Compound & Symmetry & Case & Method & Remark & Result & experiment \\
\hline
PtCoNi$_2$B$_4$ & Pm, monoclinic & - & PBEsol & - & density ρ 10.11 g/cm3; mean distance to the closest neighbouring atom 1.962 Å; lattice parameter along the a axis 3.949 Å; b 3.033 Å; cell length c 5.687 Å; ∠(a, c) of the conventional cell 90.55 deg & - \\
PtO$_2$F & C222$_1$, orthorhombic & - & PBEsol & doubtful & mean atomic volume 13.6 Å3/atom & - \\
HfTiMo$_2$O$_{10}$ & P$\bar{1}$, triclinic & - & HSE06 & - & computed band gap 3.81 eV & - \\
Sc$_3$InGa$_2$Al$_4$N$_{10}$ & C2, monoclinic & - & PBEsol & - & computed band gap 2.50 eV & - \\
GaAlBSb$_3$ & Cc, monoclinic & P1 ordered phase, 71% dissimilar pairs & LMBJ & - & hole effective mass (harmonic mean over directions) 0.203 m_0 & - \\
ScMnH$_5$ & C2/c, monoclinic & - & PBEsol & without LO-TO splitting & highest-frequency Γ mode without LO–TO splitting 2020 1/cm & - \\
ordered Mg$_{0.25}$Zn$_{0.75}$S & P3m1, trigonal & - & LDA+U & - & electron effective mass m* 0.18 m_0 & - \\
ZrSe & P63/mmc & - & PBEsol & doubtful & mean atomic volume 19.3 Å3/atom & - \\
RbIrF$_6$ (rubidium hexafluoroiridate(V)) & R$\bar{3}$m, rhombohedral & - & HSE06 & - & threshold energy for strong absorption (10 per micrometer) 4.726 eV; reflectance at 589 nm 4.582 %; n(589 nm) 1.520; optical extinction coefficient at a wavelength of 589 nm 0.147; n(193 nm) 1.496; optical extinction coefficient at a wavelength of 193 nm 0.123 & - \\
TaMo$_3$Se$_8$ & P$\bar{6}$m2, hexagonal & (0001) biaxial strain, ε = -1.6% & r2SCAN+D3(BJ) & - & mean density of states in a window of roughly ±0.4 eV centred on E$_F$ 0.205 states/eV per atom; elastic strain energy 7.970 meV atom⁻¹; average in-plane stress (tensile positive) -3.777 GPa & - \\
GaAl2B2Sb5 & R3m & - & PET-MAD-S 1.6 (machine-learned potential) & - & mean atomic volume 24.6 Å3/atom & - \\
L12 TiPt$_3$ & - & +1% axial strain in the [001] direction & HSE06 & - & mean atomic volume 15.0 Å3/atom & unstrained TiPt3 (Pm-3m): volume = 14.80 Å³/atom (diffraction) \\